{"compound": "Th2N2Te", "space_group": "P-3m1", "method": "r2SCAN", "atomic volume [Å³ per atom]": 22.0, "expt.": "Th2N2Te (I4/mmm): volume = 21.81 Å³/atom (diffraction)"}
{"compound": "Sn₂Pd₃Rh₅", "space_group": "R3̄m", "method": "r2SCAN", "atomic volume [Å³ per atom]": 15.2}
{"compound": "CsGaGe4Se10", "space_group": "I-4", "method": "r2SCAN+rVV10", "atomic volume [Å³ per atom]": 36.6}
{"compound": "VCa₃O₄", "space_group": "R3̄m", "method": "r2SCAN+U", "atomic volume [Å³ per atom]": 12.7}
{"compound": "Be₂ZnS₃", "space_group": "P3₁", "method": "r2SCAN", "atomic volume [Å³ per atom]": 16.0}
{"compound": "MoTa₃S₈", "space_group": "Pma2", "method": "r2SCAN+rVV10", "atomic volume [Å³ per atom]": 19.5}
{"compound": "ZrHgO₃", "space_group": "Pnma", "method": "r2SCAN", "atomic volume [Å³ per atom]": 13.1}
{"compound": "Co₂UB₂", "space_group": "I4/mmm", "method": "r2SCAN", "atomic volume [Å³ per atom]": 11.5}